With rVV10, we obtain for CTe$_{2}$ (P4$_{2}$/mnm, #136) a formation energy of 1.1 eV per atom.
Calculations on LaGaWO6 (P312) with PBEsol yield a theoretical smallest direct gap of 2.817 eV.
Calculations on Au$_{2}$HgSiS$_{3}$Se (Cm, #8) with PBEsol yield a density of 7.465 g/cm³, a mean distance to the nearest neighbour of 2.269 Å, a lattice constant a of 8.312 Å and a β of the conventional cell of 126.5 °.
With RPA@r²SCAN, we obtain for CrNb3C2N2 (P3m1) a formation energy of -0.6 eV per atom.
Calculations on MgZn$_{3}$Hg$_{2}$Te$_{6}$ (C2, #5) ((001)-plane biaxial strain: -0.8%) with PBEsol yield a volume of 31 Å³ per atom.
Calculations on Zn2GaAl (C2/m) (+2.4% biaxial strain in the (001) plane) with r2SCAN yield a lattice constant a of 9.314 Å, a lattice constant b of 2.882 Å, a lattice constant c of 4.713 Å, a density of 6.027 g/cm³, a mean distance to the nearest neighbour of 2.738 Å and a shortest distance from Al to its first shell of neighbours of 2.761 Å.
With TPSS, we obtain for CrGeO$_{4}$ (P$\bar{4}$2$_{1}$m, #113) (at the lattice parameters of MoGeO$_{4}$) a theoretical band gap of 0.0 eV.
With HSE06, we obtain for TaIr (Pnma, #62) (remark: doubtful: it relaxed to a cell whose proportions differ from the given one's by over 8%) a volume of 17 Å³ per atom. Experimentally, TaIr (Pmma) has a volume of 15.47 Å³/atom (diffraction).
With HISS, we obtain for C$_{3}$H$_{12}$AlN (R3m, #160) a theoretical band gap of 7.3 eV.
With LDA, we obtain for Xe (P6$_{3}$/mmc, #194) (under an applied pressure of 1.5 GPa) (remark: without LO-TO splitting) a highest zone-center phonon of 78 cm⁻¹.
With r2SCAN, we obtain for 4H-ZnS (P6$_{3}$mc, #186) (under +3.6% shear between [0001] and [1$\bar{1}$00]) a hole mass (harmonic mean over directions) of 0.472 m_e, an energy relative to the unstrained cell of 2.448 meV/atom and a shear stress of 1.095 GPa. When unstrained ZnS (phase not stated) is measured, the hole mass is 0.59 m_e.
Calculations on GeTiO$_{3}$ (P4mm, #99) (under an applied pressure of 16 GPa) with PBEsol yield a volume of 11 Å³ per atom.